Calculated properties

PET-OMat-S (machine-learned potential) predicts that Li2PbSnS2Se2 (P-42m) (P2 order with 67% unlike pairs) has a formation energy of -0.78 eV atom⁻¹.
In experiments on unstrained In2Ge2O7 (C2/m), the band gap is 4.43 eV. SCAN+rVV10 predicts that pyrochlore In2Ge2O7 (-1.5% biaxial strain in the (111) plane) has a calculated band gap Eg of 2.13 eV.
PBEsol predicts that tetragonal Ta2In (I4/mmm) has a density of states N(E) averaged over approximately EF ± 0.2 eV of 0.715 states/eV per atom, an average vF of 3.942 10⁵ m/s, a GH of 73.72 GPa, a polycrystalline Young's modulus (Hill) of 191.3 GPa, an elastic stiffness constant C11 of 220.3 GPa and an elastic stiffness constant C12 of 171.7 GPa.
Experimentally, C4H6N2O4 (P-1) has a = 5.503, b = 7.058, c = 8.272 Å (single crystal, 150 K, single-crystal X-ray diffraction, on the paper's own axes). r²SCAN+D3(BJ) predicts that triclinic C4H6N2O4 (P-1) (at 1 GPa) has an a of 5.344 Å, a unit-cell parameter b of 6.946 Å, a cell parameter along the c axis of 7.979 Å, a mass density of 1.833 g/cc, a ⟨dNN⟩ of 1.130 Å and a shortest C–neighbor distance in the first coordination shell of 1.083 Å.
PBEsol gives rhombohedral Ti3Nb2V2N7 (R3m) a formation energy of -1.52 eV atom⁻¹.
GAM gives tetragonal Ti2Ta5 (I4/mmm) a calculated band gap Eg of 0.00 eV.
PBEsol gives WMoO6 (R3m) (-0.5% biaxial strain in the (0001) plane) (remark: doubtful) a harmonic mean of the directional hole effective masses of 1.712 mₑ.
r2SCAN gives monoclinic Ti6NbAl5 (P2/m) (at 12 GPa) an average volume per atom of 15.0 Å³ per atom.
r2SCAN gives tetragonal ordered Mg0.5Cd0.5Te (P4/mmm) a Debye temperature from elastic constants of 235.9 K.
HSEsol gives K2NaGeOF5 (I4mm) a calculated band gap Eg of 5.26 eV.
B3PW91 gives rhombohedral Na2InBiI6 (R3) (+1% biaxial strain in the (0001) plane, other dimensions held) a calculated band gap Eg of 2.72 eV.
r2SCAN predicts that tetragonal Ag8Co (I4/mmm) (remark: not the ground state) has a formation energy of 0.12 eV atom⁻¹.